Computed values

compound	space group	system	theory	remark	electron affinity χ [eV]	observed
wurtzite BeO	P63mc	(11-20) surface, 8.1 Å film	SCAN	-	0.97	BeO (P63mc): electron affinity 1.5 eV
SrMgSeTe	R3m, #160	(11-20) facet, 8.7-Å-thick slab	AM05	-	2.42	-
Mg3H2Cl4	I4/mmm, #139	(100) facet, 14.6-Å-thick slab	HSE06@PBE	-	3.05	-
HfS3	P21/m	sheet, 2 layers	r2SCAN+D3(BJ)	-	4.75	-
zinc-blende GaAs	F-43m, #216	(110) facet, 16.1-Å-thick slab	SCAN	-	4.02	electron affinity 4.07 eV (single crystal, (110) face, photoelectric threshold minus gap)
Ba3In2O6	I4/mmm, #139	(101) facet, 4.1-Å-thick slab	DFT (PBEsol)	-	3.23	-
Te8Se	C2, #5	(100) facet, 14.8-Å-thick slab	DFT (PBEsol)	-	4.25	-
β-Si3N4	-	(0001) facet, 7.3-Å-thick slab	PW91	-	3.94	Si3N4 (amorphous): electron affinity 2.1 eV
YSc2InN4	I-4m2, #119	(100) facet, 9.2-Å-thick slab	DFT (PBEsol)	-	2.78	-
GaAlPSb	R3m, #160	(11-20) facet, 6.2-Å-thick slab	DFT (PBE)	-	4.84	-
Cd2ZnSeTe2	P3m1	(11-20) surface, 8.8 Å film	DFT (PBE)	-	3.88	-
InAlPAs	R3m, #160	(11-20) facet, 12.4-Å-thick slab	DFT (PBEsol)	-	4.11	-
Al4PAsSb2	Cm	(010) surface, 4.1 Å film	DFT (LDA)	-	3.69	-
wurtzite CdSe	P63mc	(11-20) surface, 4.3 Å film	revTPSS	-	3.61	CdSe (P63mc): electron affinity 4.87 eV (photoemission ionisation energy minus band gap)
wurtzite ZnO	P63mc	(10-10) surface, 8.5 Å film	PBE0@PBE	-	4.42	electron affinity 4.6 eV ((10-10) face)
Ge2BiSbTe5	Cm, #8	(010) facet, 9.1-Å-thick slab	WC	-	4.36	-
zinc-blende InSb	F-43m	(110) surface, 14.1 Å film	DFT (PBE)	-	4.12	electron affinity 4.59 eV (single crystal, (110) face, photoelectric threshold minus gap)
BiSbSeTe2	R3m, #160	two-dimensional crystal, 2-layer stack	PBE+D3	doubtful	4.44	-
MgZn2O3	Imm2, #44	(010) facet, 19.6-Å-thick slab	DFT (PBE)	-	4.64	-
GaAl2P3	P3m1, #156	(11-20) facet, 5.8-Å-thick slab	HSE06@PBE	-	4.92	-
3R-MoSe2	R3m, #160	two-dimensional crystal, 2-layer stack	rev-vdW-DF2	doubtful	4.14	-
Y2CSe	-	(11-20) slab, ~7 Å thick, indexed on the ordered crystal's axes	DFT (PBEsol)	-	2.63	-
LiGaSe2	R3m	(11-20) surface, 6.1 Å film	DFT (LDA)	-	4.72	-
SnBiSbTe4	-	neutral antisite Bi on the Sb sublattice (BiSb) in a sheet, 28-atom simulation cell	HSEsol	doubtful	4.39	-